Calculated properties

1. GaScIn2N4 (Cm), +1% biaxial strain in the (100) plane: LAK calculated smallest direct gap 2.277 eV
2. tetragonal silver gallium sulfide, (110) in-plane biaxial strain of -1.5%: r2SCAN+rVV10 calculated smallest direct gap 1.545 eV; vs experimental value: unstrained AgGaS2 (I-42d): band gap = 2.7 eV (300 K, thermal gap)
3. Ag6TeO6 (R-3): HSE06 (remark: doubtful: it relaxed to a cell whose proportions differ from the given one's by over 8%) calculated smallest direct gap 1.783 eV, hole mass (harmonic mean over directions) 1.505 m_e
4. AlB2N3 (I-4m2), +0.5% biaxial strain in the (001) plane: RS-DDH calculated smallest direct gap 5.399 eV
5. wurtzite ZnO (P63mc): DD-r2SCANH calculated smallest direct gap 3.321 eV; vs experimental value: band gap = 3.3 eV (hexagonal)
6. Rb3CdH5 (I4/mcm), +2.4% biaxial strain in the (001) plane, other dimensions held: SCAN+rVV10 calculated smallest direct gap 3.609 eV
7. BiSeBr (bismuth selenobromide) (P2<sub>1</sub>/m), strained +3.38% in shear between [010] and [100]: HSE06+D3 calculated smallest direct gap 2.340 eV, energy relative to the unstrained cell 0.490 meV/atom, shear stress 0.141 GPa; vs experimental value: BiSeBr (Pnma): smallest direct gap = 1.54 eV (film, room-temperature photoluminescence peak)
8. CdNaSb (P4/nmm): r2SCAN calculated smallest direct gap 0.440 eV
9. two-layer pseudowollastonite (calcium metasilicate) (C2/c), (001) in-plane biaxial strain of +2%: GW (G0W0@r2SCAN) calculated smallest direct gap 7.419 eV
10. GaAl3P3Sb (Cm): HSE06 calculated smallest direct gap 1.017 eV
11. AgAlTe2 (I-42d): TM calculated smallest direct gap 1.519 eV; vs experimental value: band gap = 2.35 eV (chalcopyrite)
12. GaBrI<sub>2</sub> (Cm): r2SCAN+D3(BJ) calculated smallest direct gap 2.132 eV
13. YRb<sub>2</sub>CsI<sub>6</sub> (R3): evGW@r2SCAN calculated smallest direct gap 6.736 eV
14. PbK<sub>2</sub>STe (P2<sub>1</sub>/m), strained +1.2% in shear between [100] and [010]: HISS+SOC calculated smallest direct gap 1.770 eV
15. YLa<sub>3</sub>S<sub>6</sub> (P3m1): DD-PBE0 calculated smallest direct gap 3.255 eV
16. nitratine (sodium nitrate): LDA calculated smallest direct gap 3.232 eV
17. 27R-silicon carbide, -3% axial strain in the [1-100] direction: vdW-DF-C09 calculated smallest direct gap 3.061 eV; vs experimental value: unstrained SiC (3C, F-43m): smallest direct gap = 5.8 eV (X5v-X1c critical point transition, assigned with band calculation, reflectivity)
18. GaBNP (Pmc2<sub>1</sub>), uniaxial ε_[100] = -3.6%, ε<sub>⊥</sub> = 0: r2SCAN+rVV10 calculated smallest direct gap 0.776 eV
19. RhYTe (F-43m): HSEsol+SOC calculated smallest direct gap 0.726 eV
20. Mg2CdSnS4 (R3m), on the lattice of Mg2CdZnS4: HSE06 calculated smallest direct gap 2.124 eV
21. K2GaYO4 (P2/m): HISS+SOC calculated smallest direct gap 5.234 eV, shear modulus (Hill average) 50.85 GPa, Young's modulus (Hill average) 131.8 GPa, Poisson's ratio (Hill average) 0.296, longitudinal speed of sound in a polycrystal 6.251 km/s, transverse speed of sound in a polycrystal 3.364 km/s
22. InCdAsS (R3m), +0.75% axial strain in the [0001] direction: B3PW91 calculated smallest direct gap 1.025 eV
23. ZrMgN<sub>2</sub> (R-3m), (0001)-plane biaxial strain: +2%, cell clamped out of plane: HLE17 calculated smallest direct gap 2.437 eV
24. In<sub>3</sub>NaP<sub>2</sub>Te<sub>2</sub> (P-4m2): PBEsol+D3(BJ) calculated smallest direct gap 0.559 eV
25. ZnSn<sub>3</sub>O<sub>4</sub> (Amm2), (001) in-plane biaxial strain of -3%: HSE06+D3 calculated smallest direct gap 2.662 eV, energy relative to the unstrained cell 19.51 meV/atom, mean in-plane stress, positive in tension -6.054 GPa
26. Ag<sub>2</sub>CS<sub>3</sub> (P2<sub>1</sub>/m): HSE06+D3(BJ) calculated smallest direct gap 1.157 eV
27. Bi<sub>2</sub>SrBa<sub>2</sub> (P-3m1): HSE06 calculated smallest direct gap 0.526 eV
28. ScInW2O8 (P-3m1), at 8 GPa: CAM-B3LYP calculated smallest direct gap 6.290 eV
29. alpha-cadmium diphosphide, -1% axial strain in the [010] direction: GW (G0W0@PBE) calculated smallest direct gap 2.381 eV; vs experimental value: unstrained CdP2 (P43212): band gap = 2.02 eV (single crystal, 293 K)
30. Al<sub>2</sub>GaN<sub>3</sub> (Cmc2<sub>1</sub>): HSE06 calculated smallest direct gap 4.802 eV; vs experimental value: Al2GaN3 (alloy, P63mc): band gap = 4.87 eV (film, optical transmittance and reflectance)
31. Ti<sub>2</sub>HgZnO<sub>6</sub> (R3), +2.4% axial strain in the [0001] direction: AM05 calculated smallest direct gap 2.383 eV
32. AlInAsSb (Pmm2), (100) in-plane biaxial strain of -1.2%: GW (G0W0@HSE06) calculated smallest direct gap 1.251 eV